Sc3Se2S (Immm) was studied in LDA, where its DOS within ~0.2 eV of E_F equals 0.498 states/eV per atom.

Nb₃Ag₂ intermetallic (I4/mmm) was studied in HSE06, where its DOS within ~0.2 eV of E_F equals 0.545 states/eV per atom, its isotropic shear modulus μ (Hill approximation) equals 58.28 GPa, its Young's modulus E in the Hill approximation equals 154.7 GPa, its C11 equals 222.7 GPa, its C12 equals 135.7 GPa and its C13 equals 106.5 GPa.

VRu2Ga (Fm-3m) was studied in r2SCAN, where its DOS within ~0.2 eV of E_F equals 0.140 states/eV per atom.

MgPd2Zn (Cmmm) was studied in PBEsol, where its DOS within ~0.2 eV of E_F equals 0.267 states/eV per atom, its Fermi-surface average of v_F equals 8.655 10⁵ m/s, its isotropic shear modulus μ (Hill approximation) equals 42.77 GPa, its Young's modulus E in the Hill approximation equals 116.0 GPa, its direction-averaged Drude plasma frequency equals 6.843 eV and its orientation-averaged ρλ product equals 11.76 10⁻¹⁶ Ω m².

Within r²SCAN+rVV10, MAX-phase Mo₂GaC (+2% biaxial strain parallel to (0001), zero out-of-plane strain) is found to have a DOS within ~0.2 eV of E_F of 0.561 states/eV per atom, an energy relative to the unstrained structure of 13.13 meV atom⁻¹ and an average in-plane stress (tensile positive) of 7.728 GPa.

ZrCuGa intermetallic (F4̄3m) was studied in LDA, where its DOS within ~0.2 eV of E_F equals 0.069 states/eV per atom.

ZnSi (zinc silicide) (R3̄m) was studied in r²SCAN+D3(BJ)-ATM, where its DOS within ~0.2 eV of E_F equals 0.348 states/eV per atom.

ScZn5 (F-43m) was studied in WC, where its DOS within ~0.2 eV of E_F equals 0.431 states/eV per atom.

Experimentally, Co0.75Mn0.25 (alloy, Fm-3m) has an ordered moment of 0.6 μB (for Co, average moment). Within PBEsol, MnCo₃ intermetallic (Pm3̄m) is found to have a DOS within ~0.2 eV of E_F of 1.403 states/eV per atom, a Fermi-surface average of v_F of 2.705 10⁵ m/s, a spin polarisation of the electronic states near the Fermi level of 33.27 % and a maximum atom-resolved spin moment of 2.165 Bohr magnetons.

LaPd₂Pt₂Ag intermetallic (Imm2) (lattice parameters set to SrPd₂Pt₂Ag values) was studied in HSE06, where its DOS within ~0.2 eV of E_F equals 0.603 states/eV per atom.

Zn₂Pt₅Cu intermetallic (I4/mmm) (lattice parameters set to Mg₂Pt₅Cu values) was studied in rVV10 (remark: doubtful), where its DOS within ~0.2 eV of E_F equals 0.672 states/eV per atom.

Within PBEsol, LaRu₂GeSi (I4mm) is found to have a DOS within ~0.2 eV of E_F of 0.449 states/eV per atom, an isotropic shear modulus μ (Hill approximation) of 71.41 GPa, a Young's modulus E in the Hill approximation of 182.0 GPa, a C11 of 236.5 GPa, a C12 of 121.2 GPa and a C13 of 82.84 GPa.

LaCuZnAl₂ intermetallic (I4̄m2) (lattice parameters set to LaAuZnAl₂ values) was studied in PBEsol, where its DOS within ~0.2 eV of E_F equals 0.456 states/eV per atom, its direction-averaged Drude plasma frequency equals 5.090 eV, its Drude plasma frequency for light polarized in the basal plane equals 4.907 eV, its ω_p ∥ c equals 5.438 eV, its orientation-averaged ρλ product equals 13.33 10⁻¹⁶ Ω m² and its ρ_0λ within the basal plane equals 14.34 10⁻¹⁶ Ω m².

YHf₂N₃ (yttrium hafnium nitride) (P3̄m1) (uniaxially strained by -2% along [0001]) was studied in mBEEF, where its DOS within ~0.2 eV of E_F equals 0.239 states/eV per atom, its energy relative to the unstrained structure equals 6.019 meV atom⁻¹ and its axial stress under uniaxial loading (tensile positive) equals -7.740 GPa.

YAs₂P (Pm) was studied in TASK, where its DOS within ~0.2 eV of E_F equals 0.022 states/eV per atom.

HfPtNiGa (F-43m) was studied in HSE06, where its DOS within ~0.2 eV of E_F equals 0.450 states/eV per atom and its Fermi-surface average of v_F equals 5.406 10⁵ m/s.